- CGe7 in P3m1: GFN1-xTB (tight binding) calculated energy band gap 0.0 eV
- monoclinic AuPS2 in Pm, No. 6: rVV10 volume per atom 23 Å3/atom
- tetragonal ZrNi2Si2 in I4/mmm, No. 139, +0.75% uniaxial strain along [001]: BLYP volume per atom 14 Å3/atom [observed: unstrained ZrNi2Si2 (I4/mmm): volume = 13.61 Å³/atom (diffraction)]
- tetragonal Au3Al2 in I4/mmm, No. 139: PET-OMAD-S (machine-learned potential) modulus of rigidity (Hill average) 23.65 GPa, Young's modulus E in the Hill approximation 66.92 GPa, C11 136.9 GPa, C12 122.6 GPa, C13 107.6 GPa, C33 266.3 GPa
- monoclinic ScCuO2 in C2/m, No. 12: evGW@r2SCAN calculated energy band gap 4.3 eV [observed: ScCuO2 (3-layer polytype, R-3m): optical gap = 3.88 eV (powder, UV-vis absorption spectra)]
- TiMnRhSi in F-43m: DFT-LDA bulk modulus B 259 GPa
- rhombohedral Cd2Mn3SSe4 in R3m, No. 160, on the lattice of Cd2Zn3SSe4: r2SCAN meta-GGA magnetic moment per atom 1.5 μB/atom
- orthorhombic Cs4H3Br in Pmmm, No. 47: r2SCAN+D4 volume per atom 38 Å3/atom
- rhombohedral PbMgSSe in R3m, No. 160: DFT (PBEsol) C13 45.91 GPa, C33 103.4 GPa, C44 41.35 GPa, νH 0.279, polycrystalline P-wave velocity 4.130 km/s, polycrystalline transverse sound velocity 2.287 km/s
- rhombohedral In2Ga3P3As2 in R3m, No. 160, +0.5% biaxial strain in the (11-20) plane: r2SCAN meta-GGA calculated energy band gap 0.5 eV
- rhombohedral Al4BAs3P2 in R3m, No. 160: DFT (PBEsol) direction-averaged hole mass mh (harmonic mean) 0.244 m₀
- tetragonal Mg3Y2Sc in P4/mmm, No. 123: DFT (PBEsol) intrinsic resistivity at 300 K 50 μΩ cm
- monoclinic BaCaAg2Sn2 in C2, No. 5: HSE06 hybrid DFT density of states within about 0.4 eV of the Fermi energy 0.238 states/eV per atom, Γ-point frequency of the computational cell's topmost phonon branch 163.5 cm⁻¹
- AgPtAs in F-43m: N12 (remark: without LO-TO splitting) highest phonon wavenumber at q = 0 (without LO–TO splitting) 169 cm⁻¹
- trigonal Nb2W3Ta4 in P-3m1, No. 164: DFT (PBEsol) density of states within about 0.2 eV of the Fermi energy 0.922 states/eV per atom
- Li2NiO2 in P-3m1: HSE06 hybrid DFT highest spin magnetic moment among all atomic sites 1.725 μB
- YMg2SbO6 in R3, on the lattice of YCd2SbO6: SG4 average ε∞ 3.952, zero-frequency electronic refractive index (directional average) 1.988, optical birefringence (extraordinary minus ordinary) -0.039
- CsRbNa2S2 in P4mm: PET-OMAD-S+D3(BJ) (machine-learned potential) wavenumber of the lowest-lying optical phonon at the Brillouin zone centre (negative if imaginary) 63.82 cm⁻¹
- Cu2Al3 in P-3m1: rSCAN density of states within about 0.2 eV of the Fermi energy 0.212 states/eV per atom
- Al3PSb2 in P3m1: HSE12 calculated direct gap Eg,dir 1.201 eV
- trigonal Pb5CdS6 in P-3m1, No. 164: DFT (PBEsol) θD from the mean sound velocity 218.9 K
- MgScCu3Ag in R3m: HSE06 hybrid DFT (remark: without LO-TO splitting) highest phonon wavenumber at q = 0 (without LO–TO splitting) 273 cm⁻¹
- tetragonal TiNbMoSi in P4mm, No. 99: r2SCAN meta-GGA intrinsic resistivity at 300 K 35 μΩ cm
- Ba2Sn3O8 in C2/m, +0.75% biaxial strain in the (001) plane: r2SCAN+D3(BJ)-ATM E_strained − E_unstrained 0.743 meV per atom, average in-plane stress (σxx + σyy)/2 (tensile > 0) 0.977 GPa
- tetragonal BiAg2GaS4 in I-4, No. 82: HSE06 hybrid DFT (remark: without LO-TO splitting) highest phonon wavenumber at q = 0 (without LO–TO splitting) 334 cm⁻¹
- InCu3S2 in C2/m: DFT (PBEsol) (remark: doubtful: the gap is so narrow that the bands may be inverted) CBM effective mass 0.32 m₀
- tetragonal Zr2WRh in P4/mmm, No. 123: PET-OMat-S (machine-learned potential) bulk modulus B 163 GPa
- tetragonal Hf2Zr3TaCu2 in I4mm, No. 107: r2SCAN meta-GGA enthalpy of formation 0.0 eV/atom
- monoclinic MgPb5SSe5 in P2/m, No. 10, +4.5% biaxial strain in the (001) plane: DFT (PBEsol) volume per atom 28 Å3/atom
- Y4TiAl5 in P4/mmm: AM05 magnetic moment per atom 0.1 μB/atom
- tetragonal Sr2P in I41/amd, No. 141: GAM volume per atom 41 Å3/atom
- monoclinic In2AlSbAs2 in Cm, No. 8: DFT (PBEsol) (remark: without LO-TO splitting) highest phonon wavenumber at q = 0 (without LO–TO splitting) 337 cm⁻¹